Compound; Space group; System; Functional; Remark; Result; lab value
β-ThCl4; -; -; r2SCAN; -; volume 27.7 Å³/atom; volume = 26.98 Å³/atom (diffraction)
Na6O2BrCl; Fm-3m; -; PW91; doubtful: the cell and its end members may not have kept one structure; energy of mixing from Na3OCl and Na3OBr in the Pm-3m structure 1.012 meV/atom; -
ordered Hf0.5Zr0.5SnS4; Pm; ultrathin sheet, 1 ML; r2SCAN+D3(BJ); -; cleavage energy 0.30 J/m2; -
MgSc3; Imm2; -; LAK; -; density of states within about 0.4 eV of the Fermi level 1.356 states/eV per atom; -
MoMn; Cmmm; (010) surface, 8.5 Å thin film; PBEsol; -; "mean distance to the nearest neighbour 2.540 Å; distance between the film's outermost nuclei 6.361 Å; shortest distance between two atoms 2.517 Å"; -
HfPtSe3Te; Pm; ultrathin sheet, 1 ML; r2SCAN+D3(BJ); doubtful; electron affinity 4.89 eV; -
MnGa2S4; I-4; -; PBEsol; -; largest spin moment on one atom 4.044 μB; -
ordered Zr0.5Ti0.5Si; -; thin (100)-oriented layer, roughly 8 angstroms thick, using the ordered phase's crystallographic axes, outermost titanium atoms replaced by tantalum; PBE; -; density of states within about 0.2 eV of the Fermi level 0.624 states/eV per atom; -
ordered In0.5Ga0.5P0.5Sb0.5; R3m; (11-20) surface, 4.2 Å thin film; LDA; -; calculated band gap 1.33 eV; -
SnSiGe2; P3m1; (11-20) surface, 4.1 Å film, hydrogen-capped; r2SCAN; -; electron affinity 2.74 eV; -
B4 MgSe; -; (11-20) surface, 6.3 Å thin film; PW91; doubtful: it includes the strain energy of another functional's geometry; surface energy 0.50 J/m2; -
BiSb3Se3Te3; P1; Pb replacing Sb (next to 2 Se and 4 Te), 1 of 9 replaced; PBEsol+D3; doubtful: it includes the strain energy of another functional's geometry; substitution energy -0.44 eV; -
HfZr2GeO8; P2/m; -; PBEsol; -; "density 6.568 g/cm³; mean distance to the nearest neighbour 2.002 Å; lattice constant a 4.736 Å; lattice constant b 3.161 Å; lattice constant c 9.485 Å; β of the conventional cell 91.00 °"; -
rock salt ZrAs; -; neutral As vacancy, 32-atom simulation cell; LDA; -; density of states within about 0.4 eV of the Fermi level 0.507 states/eV per atom; -
CdHfAs2O8; I-4m2; -; MACE-MPA-0 (machine-learned potential); -; volume 12.7 Å³/atom; -
Ti6GaAl5; C2/m; -; PBEsol; -; "lattice constant a 7.901 Å; lattice constant b 8.036 Å; lattice constant c 6.237 Å"; -